Computed values

Substitutional titanium on the iridium site in NaBaIrH6 (space group F-43m, cubic) (1 out of 4) was studied in PBEsol, where its cell spin magnetic moment equals 0.999 μ_B and its maximum local spin moment equals 0.740 μ_B.
Within PBEsol, substitutional manganese on the germanium site in thortveitite-type Sc2Ge2O7 (space group C2/m, monoclinic) (1 out of 6) is found to have a cell spin magnetic moment of 3 μ_B and a maximum local spin moment of 2.284 μ_B.
Within SCAN+rVV10, substitutional oxygen on the fluorine site (site 4 of 6) in BaBi2F12 (space group P-1, triclinic) (1 out of 24) is found to have a cell spin magnetic moment of 1 μ_B and a maximum local spin moment of 0.822 μ_B.
Substitutional titanium on the vanadium site in NiVO4 (space group Imma, orthorhombic) (1 out of 6) was studied in optPBE-vdW (remark: doubtful: the moment doesn't fit the electron count, so bands are partly filled on this k-mesh), where its cell spin magnetic moment equals 3.583 μ_B and its maximum local spin moment equals 0.554 μ_B.
Substitutional vanadium on the hafnium site in LuScHfO5 (space group Cmc21, orthorhombic) (1 out of 4) was studied in r2SCAN, where its cell spin magnetic moment equals 1 μ_B and its maximum local spin moment equals 0.821 μ_B.
Within PBEsol, substitutional tellurium on the iodine site (site 2 of 2) in Cs4AgI3 (space group Cmmm, orthorhombic) (1 out of 12) is found to have a cell spin magnetic moment of 1 μ_B and a maximum local spin moment of 0.406 μ_B.
Within r2SCAN+rVV10, a neutral Cu interstitial in In6ReO12 (space group R-3) (38-atom cell) is found to have a cell spin magnetic moment of 3 μ_B and a maximum local spin moment of 1.673 μ_B.
Bi2Fe4O9 (space group Pmc21, orthorhombic) was studied in PBEsol, where its cell spin magnetic moment equals 23.95 μ_B and its maximum local spin moment equals 3.446 μ_B. When Bi2Fe4O9 (Pbam) is measured, the ordered moment is 3.73 μB (single crystal, for Fe, 15 K, single-crystal neutron diffraction).
Within r2SCAN, substitutional silver on the strontium site (next to 1 Br, 2 Cl and 3 P) in Sr4P2ClBr (space group P2/m, monoclinic) (1 out of 16) is found to have a cell spin magnetic moment of 1 μ_B and a maximum local spin moment of 0.157 μ_B.
Within DD-PBE0, substitutional nickel on the gallium site in wurtzite GaAs (1 out of 18) (remark: doubtful) is found to have a cell spin magnetic moment of 3 μ_B and a maximum local spin moment of 1.015 μ_B.
Hg substituting for In in YInO3 (space group Pnma) (1 in 8) was studied in r2SCAN+D3(BJ), where its cell spin magnetic moment equals 1 μ_B and its maximum local spin moment equals 0.251 μ_B.
Substitutional tellurium on the gallium site in chalcopyrite AgGaS2 (1 out of 8) was studied in PBEsol (remark: doubtful), where its cell spin magnetic moment equals 0.333 μ_B and its maximum local spin moment equals 0.074 μ_B.
Within r2SCAN, substitutional niobium on the tin site in MgGa2SnN4 (space group I-42m, tetragonal) (1 out of 4) (remark: doubtful) is found to have a cell spin magnetic moment of 0.187 μ_B and a maximum local spin moment of 0.129 μ_B.
Within HSE06, substitutional arsenic on the tellurium site (site 3 of 3) in a sheet of ordered Sb2S0.5Te2.5 (1 out of 10) (remark: doubtful) is found to have a cell spin magnetic moment of 0.500 μ_B and a maximum local spin moment of 0.128 μ_B.
Within PBEsol+SOC, substitutional tungsten on the lead site in B1 PbS (1 out of 16) (remark: doubtful: the moment doesn't fit the electron count, so bands are partly filled on this k-mesh) is found to have a cell spin magnetic moment of 2.419 μ_B, a maximum local spin moment of 1.613 μ_B and a magnitude of the largest atomic orbital magnetic moment of 0.288 μ_B.
The neutral fluorine interstitial in ordered Sn0.1875Ge0.75Si0.0625 (space group P3m1, trigonal) (supercell of 48 atoms) was studied in PBEsol (remark: doubtful), where its cell spin magnetic moment equals 0.173 μ_B and its maximum local spin moment equals 0.014 μ_B.
Within PBEsol, substitutional germanium on the boron site in hexagonal Mg3BN3 (with 25% germanium) is found to have a cell spin magnetic moment of 0.959 μ_B and a maximum local spin moment of 0.182 μ_B.
Within r2SCAN+rVV10, Zn substituting for Cu in CuMoO4-III (space group P-1) (1 in 4) (remark: not the ground state) is found to have a cell spin magnetic moment of 3 μ_B and a maximum local spin moment of 0.690 μ_B.
Zn substituting for Bi in Ba2BiSbO6 (space group R-3) (1 in 4) was studied in r2SCAN (remark: doubtful), where its cell spin magnetic moment equals 0.407 μ_B and its maximum local spin moment equals 0.025 μ_B.
Within r2SCAN, a neutral Cu vacancy in Li3CuCl4 (space group R3m) (32-atom cell) is found to have a cell spin magnetic moment of 1 μ_B and a maximum local spin moment of 0.257 μ_B.
P substituting for O (3-fold site) in MgNi4O8 (space group R-3m) (1 in 16) was studied in PBEsol (remark: not the ground state), where its cell spin magnetic moment equals 2.998 μ_B and its maximum local spin moment equals 1.415 μ_B.
Substitutional titanium on the indium site in wolframite-type InVO4 (space group P2/c, monoclinic) (1 out of 4) was studied in GAM, where its cell spin magnetic moment equals 1 μ_B and its maximum local spin moment equals 0.858 μ_B.
Within PBEsol, N substituting for O (site 1 of 2) in CsK2YbP2O8 (space group P-3m1) (1 in 16) (remark: 4f levels left out; 4f moments left out) is found to have a cell spin magnetic moment of 1.001 μ_B and a maximum local spin moment of 0.518 μ_B.
Within r2SCAN+rVV10, Ca substituting for Ga in wolframite-type GaTaO4 (space group P2/c) (1 in 4) is found to have a cell spin magnetic moment of 1 μ_B and a maximum local spin moment of 0.177 μ_B.
Substitutional ruthenium on the iridium site (next to 10 Ir and 2 Mn) in MnIr8 (space group I4/mmm, tetragonal) (1 out of 24) was studied in optPBE-vdW (remark: doubtful), where its cell spin magnetic moment equals 3.496 μ_B.
A neutral Hf vacancy in K2HfTeO6 (space group Fm-3m) (40-atom cell) was studied in MN15-L, where its cell spin magnetic moment equals 4 μ_B and its maximum local spin moment equals 0.379 μ_B.
Within LDA+U, V substituting for Ga in delafossite CuGaO2 (space group R-3m) (25% V) is found to have a cell spin magnetic moment of 2 μ_B and a maximum local spin moment of 1.833 μ_B.
Substitutional lithium on the silicon site in tetragonal SiS2 (1 out of 8) was studied in PBEsol+D3(BJ), where its cell spin magnetic moment equals 1 μ_B and its maximum local spin moment equals 0.234 μ_B.
Within PBEsol, substitutional oxygen on the nitrogen site in Li2CeN2 (space group P-3m1, trigonal) (1 out of 12) is found to have a cell spin magnetic moment of 1 μ_B and a maximum local spin moment of 0.272 μ_B.
Bi substituting for Sn in Ba2CaSnSe4 (space group P2/m) (1 in 4) was studied in r2SCAN, where its cell spin magnetic moment equals 1 μ_B and its maximum local spin moment equals 0.352 μ_B.
Substitutional silicon on the oxygen site (6-fold site) in A-La2O3 (with 5.56% silicon) was studied in PBEsol+SOC, where its cell spin magnetic moment equals 1.995 μ_B, its maximum local spin moment equals 0.449 μ_B and its magnitude of the largest atomic orbital magnetic moment equals 0.019 μ_B.
Substitutional lead on the tungsten site in tungstenite (WS2) (space group P63/mmc, hexagonal) (1 out of 8) was studied in mBEEF (remark: doubtful: the moment doesn't fit the electron count, so bands are partly filled on this k-mesh), where its cell spin magnetic moment equals 1 μ_B and its maximum local spin moment equals 0.212 μ_B.